First-principles data

We ran r2SCAN on sulfur at an interstitial site in PtSi64 [R-3m] and found that its volume that one added S atom takes up is 16.8 Å³ and its change of the cell's net moment with one S atom added is 0.00 μB.
When dilute-limit Ca incorporation in Ta4NbC4 [I4/m] is calculated with PBEsol, the heat of solution of Ca is 1.42 eV, the heat of solution of Ca at saturation is 1.42 eV and the change of volume by one atom of Ca is 7.0 Å³.
We ran HSE06 on praseodymium zirconate (Pr2Zr2O7) [Fd-3m] (remark: 4f levels left out) and found that its calculated least direct gap is 5.33 eV and its calculated band gap with spin-orbit coupling is 5.28 eV.
We ran r2SCAN on MgV4O10 [P21/m] and found that its formation energy is -2.6 eV per atom.
We ran HSEsol on ScGaO3 [C2/m] and found that its net magnetic moment is 0.0 μB per atom.
We ran r2SCAN on a (10-14) slab of thallium(III) oxide (Tl2O3) [R-3c] and found that its ionization potential is 6.8 eV.
We ran r2SCAN on Sc6GeSe5 (131) [C2/m] and found that its surface energy is 0.6 J/m².
We ran r2SCAN on VRuP2 [Pmc21] and found that its density is 6.60 g/cm³, its energy above competing phases is 55 meV/atom, its cohesive energy is 5.17 eV/atom and its states at Fermi level is 0.44 per eV per atom.
When K2HgSnTe4 (100) [I-42m] is calculated with r²SCAN+rVV10, the ionization potential is 5.5 eV.
We ran r2SCAN on a neutral copper vacancy in silver copper sulfide (AgCuS) [Pnma] (Cu-rich chemical potentials) and found that its formation energy is 0.1 eV.
When Pb2WO5 [C2/m] is calculated with r²SCAN+rVV10, the density is 8.28 g/cm³, the energy above competing phases is 23 meV/atom and the cohesive energy is 5.49 eV/atom.
When cubic zinc nitride is calculated with r²SCAN+rVV10, the shear modulus is 66 GPa and the Young's modulus is 174 GPa.
We ran r2SCAN on Li2SrSnTe4 (001) [I-42m] and found that its surface energy is 0.3 J/m².
We ran r2SCAN on Zr3Cu4Si6 [I4/mmm] and found that its density is 5.95 g/cm³, its energy above competing phases is -1 meV/atom, its cohesive energy is 5.20 eV/atom and its states at Fermi level is 0.21 per eV per atom.
When the (10-10) surface of Zr2HgN [P63/mmc] is calculated with r2SCAN, the work function is 3.9 eV.
We ran r2SCAN on a neutral zirconium vacancy in ZrNiAu [Pnma] (Zr-rich chemical potentials) and found that its formation energy is 3.4 eV.
When Ca2AsI [R-3m] is calculated with HSE06, the volume is 31 Å³ per atom. In the lab, Ca2AsI (R-3m) shows a volume of 31.10 Å³/atom (diffraction).
We ran r2SCAN on La4ThN5 [I4/m] (non-spin-polarized) and found that its formation energy is -1.6 eV per atom.
We ran r2SCAN on Cs3Ta(O2)4 [I-42m] and found that its net magnetic moment is 0.0 μB per atom.
When Ag2ZnSnTe4 (213) [I-4] is calculated with r²SCAN+rVV10 (remark: may be polar), the surface energy is 0.5 J/m².
When YTa3N6 [Ia-3] is calculated with PBEsol, the density is 9.71 g/cm³, the energy above competing phases is 72 meV/atom and the states at Fermi level is 0.02 per eV per atom.
We ran the study of adsorption in BEEF-vdW (on RPBE's structures) on the (211) surface of Zr3Ge2 [P4/mbm] and found that its spread of the adsorption energy of N over BEEF-vdW's ensemble is 0.34 eV.
We ran r2SCAN on CdAl2GeN4 (110) [Pmn21] and found that its surface energy is 1.8 J/m².
We ran the study of adsorption in HSE06+D4 (starting from r²SCAN's structures) on AgZnGaSe3 (110) [I-42d] (slab: large) and found that its adsorption energy of CO by HSE06+D4 is -0.40 eV.